Compound  Symmetry  System  Method  Remark  Result  experiment
monoclinic In3SSeTe  Cm  two-dimensional structure, thickness 1 layer  PBE+D3(BJ)  doubtful  directionally averaged hole effective mass (harmonic mean) 0.276 mₑ  -
orthorhombic ordered Hf0.2Ti0.8N (001) surface  Immm  film thickness 22.9 Å  PBEsol  -  computed energy gap 0.0 eV  -
GeSi9  R3m  -  LDA  -  a-axis lattice constant 3.838 Å; lattice parameter c 46.98 Å  -
orthorhombic Ag2S (100) surface  Cmcm  film thickness 4.6 Å  PBE  -  mean nearest-neighbour (NN) spacing 2.381 Å; vertical distance between the film's topmost and bottommost nuclei 3.648 Å; smallest interatomic separation 2.369 Å  -
Pd (110) surface  -  film thickness 12.5 Å  PBE  -  WF 4.8 eV  work function = 5.2 eV ((110) face)
In3AlP3Sb  R3m  neutral P-on-Al antisite, 32-atom cell, from the pure elements  MACE-MPA-0+D3(BJ) (machine-learned potential)  -  E_form 2.3 eV  -
hexagonal InNZr2  P6_3/mmc  substitutional Mo impurity at the Zr site (MoZr), 1 in every 16 substituted  PBEsol  -  substitutional energy 2.3 eV  -
Ta2O5  Pmmn  (100) surface, 5.8 Å film  PET-OMAD-S+D3(BJ) (machine-learned potential)  doubtful  surface formation energy 1.0 J/m²  -
Cd2AsCl  P3m1  -  MACE-MPA-0+D3(BJ) (machine-learned potential)  doubtful: it relaxed to a cell whose proportions differ from the given one's by over 8%  modulus of rigidity (Hill average) 3.87 GPa; Hill-averaged Young's modulus 11.15 GPa; elastic stiffness constant C11 62.74 GPa; elastic stiffness constant C12 56.16 GPa; elastic stiffness constant C13 26.72 GPa; elastic stiffness constant C33 23.22 GPa  -
monoclinic ordered Cd0.5Mg0.5Cl2  C2/m  two-dimensional structure, 5 layers thick  PBE+D3(BJ)  -  ionization potential (IP) 7.9 eV  -
orthorhombic LaLuTe6  Amm2  two-dimensional structure, 2 layers thick  PBE+D3(BJ)  doubtful  WF 4.8 eV  -
monoclinic ordered Al0.25Ga0.75N (010) surface  Cm  film thickness 4.7 Å  r2SCAN  -  computed Eg (direct) 1.921 eV  Al0.25Ga0.75N (alloy, P63mc): band gap = 3.95 eV (film, 106 nm, 300 K, spectroscopic ellipsometry)